{"formula": "zinc-blende AlN", "case": "under an applied pressure of 3 GPa", "xc": "PET-MAD-S 1.6 (machine-learned potential)", "volume per atom [Å^3/atom]": 10, "experiment": "AlN (P63mc) at ambient pressure: volume = 10.43 Å³/atom (diffraction)"}